Computed values

Calculations on CoPdGe₂Si₂ (R-3m) with DFT (PBEsol) yield a theoretical electronic band gap of 0.0 eV. With SevenNet-l3i5 (machine-learned potential), we obtain for ScAlO3 (R32) a C44 of 90.81 GPa. Calculations on CdSn₅S₆ (Pm) with rVV10 yield a S-site bond length averaged over the 3 nearest neighbours of 2.739 angstrom. Calculations on Sr₂NiSi₂O₇ (P-42₁m) with PBE+U yield a mean atomic volume of 14 Å3/atom. As measured, NbNi3 (I4/mmm) at ambient pressure has a volume of 12.14 Å³/atom (diffraction). With DFT (PBE), we obtain for NbNi₃ (I4/mmm) (at 6 GPa) a mean atomic volume of 12 Å3/atom. In experiments on unstrained YTaO4 (phase not stated), the optical gap is 5.1 eV (absorbance spectrum). With hybrid DFT (HSE06), we obtain for YTaO4 (Cmmm) (on the lattice of ScTaO4) a theoretical electronic band gap of 4.4 eV. With DFT (PBEsol), we obtain for HfWCo (Fmmm) (-1.5% biaxial strain in the (100) plane) a largest Co–ligand distance in the first coordination shell of 2.584 angstrom and a strain along the (100) plane normal of 1.325 %. With DFT (r2SCAN), we obtain for Sc₃GaAl₂N₆ (Amm2) an electron effective mass m* of 0.66 m_e. With DFT (r2SCAN), we obtain for LaRh₂ (Fd-3m) (on the lattice of YRh2) (remark: doubtful) an electronic DOS in a window of about ±0.2 eV centered on the Fermi energy of 0.406 states/eV per atom. Calculations on ordered Mg₀.₅Zn₀.₅O (Pmn2₁) (-2.4% uniaxial strain along [001], other dimensions held) with rigid-ion Morse (force field) (remark: without LO-TO splitting) yield a top zone-centre optical mode of 713 1/cm. With DFT (PBE), we obtain for Li₄PbSiP₄ (Amm2) (remark: doubtful: it includes the strain energy of another functional's geometry) an E_f of -0.1 eV per atom. Calculations on Hf2TiN3 (P-3m1) (+1.5% biaxial strain in the (0001) plane) with DFT (PBE) yield a mean atomic volume of 11 Å3/atom.